zinc blende ZrC
functional: WC
calculated energy band gap: 0.40 eV

antifluorite Mg2Pb
functional: vdW-DF-cx
cell volume per atom: 27.3 Å3/atom
experimental value: volume 26.62 Å³/atom (diffraction)